SSbSc2(11-20) slab [#166], 9.5 Å film; LDA; calculated band gap: 0.00 eV
β-GaSe, Be_{Ga}, 1 in 16; HSE06+D3(BJ); calculated largest gap near EF: 1.367 eV; calculated energy separation between the highest filled and lowest empty states: 0.000 eV; vs experiment: undoped GaSe (P63/mmc): band gap 2.0 eV
CoGaNiTi(110) slab [#216], 4.1 Å film; r2SCAN; work function φ: 4.21 eV
LiCl [F-43m], neutral Cl vacancy, 54-atom cell, Cl-rich; HSE06 (remark: doubtful: it includes the strain energy of another functional's geometry); ΔEf: 4.85 eV
HfTa2AlC4 [P1]; N12; cell volume per atom: 10.7 Å3/atom
α-SnO [P4/nmm]; rev-vdW-DF2; N(E) within ~0.4 eV of EF: 0.041 states/eV per atom
KO6Ru2Sc [#44]; SevenNet-l3i5 (machine-learned potential) (remark: without LO-TO splitting); top zone-centre optical mode: 657 cm-1
SrCu3O4 [P4/mmm], neutral Ar interstitial, 32-atom cell, from the pure elements; PBEsol (remark: doubtful); ΔEf: 2.59 eV
CSi13 [#44]; MACE-MPA-0 (machine-learned potential); ΔHf: 0.11 eV/atom
Ge4MoV [#65]; RPA@r2SCAN; mixing energy relative to MoGe2 and VGe2 in the I4/mmm structure: 10.36 meV/atom
La2Ir2Ni [C2/m], Pt substituting for Ir, 1 in 12; r2SCAN+rVV10; N(E) within ~0.4 eV of EF: 0.605 states/eV per atom
Al5V4 [#139]; PET-OMat-S (machine-learned potential); bulk modulus: 129 GPa
CuNbRu(110) slab [#107], 4.6 Å film; HSE06; work function φ: 4.65 eV
In2Li2S6Si [#9], In_{Li}^{0} (site 2 of 2), 44-atom cell, from the pure elements; PBEsol; ΔEf: 2.55 eV
AgBr2Cl2Cs2Li [#25]; r2SCAN; effective mass of electrons: 0.39 m_e
Zr3Co2PtAl3 [P-62m]; MACE-MPA-0 (machine-learned potential); polycrystalline shear modulus in the Voigt-Reuss-Hill approximation: 48.64 GPa; Hill-averaged Young's modulus: 131.1 GPa; second-order elastic constant C11: 204.1 GPa; second-order elastic constant C12: 97.77 GPa; second-order elastic constant C13: 130.4 GPa; second-order elastic constant C33: 165.0 GPa
In2AlTe4 [I-42m], neutral Al interstitial, 28-atom cell, from the pure elements; TM (remark: doubtful: it includes the strain energy of another functional's geometry); ΔEf: 1.16 eV
Sr2Ag [I4/mcm], (101) surface, 7.9 Å film; HSE12s (remark: doubtful: it includes the strain energy of another functional's geometry); γ_surf: 0.40 J m⁻²
O5PbSr4 [#79], v_{Pb}^{0}, 40-atom cell, from the pure elements; SevenNet-0+D3(BJ) (machine-learned potential); ΔEf: 1.60 eV
VW8 [I4/mmm], (100) surface, 18.8 Å film; HSE06; calculated band gap: 0.00 eV
ZrCoSi [P21/m]; r2SCAN; ΔHf: -0.78 eV/atom
N2SiTi3 [#194], Ge_{Si}, 1 in 8; PBEsol; ΔE_sub: 0.12 eV
NbCr6Ge6 [P6/mmm]; TM; N(E) within ~0.4 eV of EF: 0.891 states/eV per atom
AgCoH6K2(11-20) slab [#164], 11.2 Å film; HLE17; calculated minimum direct energy gap: 2.364 eV